How well do first-principles methods describe C18H10Cl2N2O4 (P21/c)?

Volume
- calculated, optPBE-vdW: 10.45 Å³/atom
- calculated, PET-OMat-S+D3(BJ) (machine-learned potential): 10.19 Å³/atom
- calculated, r²SCAN+rVV10: 9.852 Å³/atom
- calculated, rVV10: 10.11 Å³/atom
- calculated, SCAN+rVV10: 9.586 Å³/atom
- calculated, r²SCAN+D3(BJ): 9.974 Å³/atom
- calculated, BEEF-vdW: 11.4 Å³/atom
- calculated, PET-MAD-S 1.6+D3(BJ) (machine-learned potential): 10.13 Å³/atom
- calculated, PET-OMAD-S+D3(BJ) (machine-learned potential): 9.871 Å³/atom
- experiment: 10.73 Å³/atom (300 K, diffraction)
- experiment: 10.73 Å³/atom (305 K, diffraction)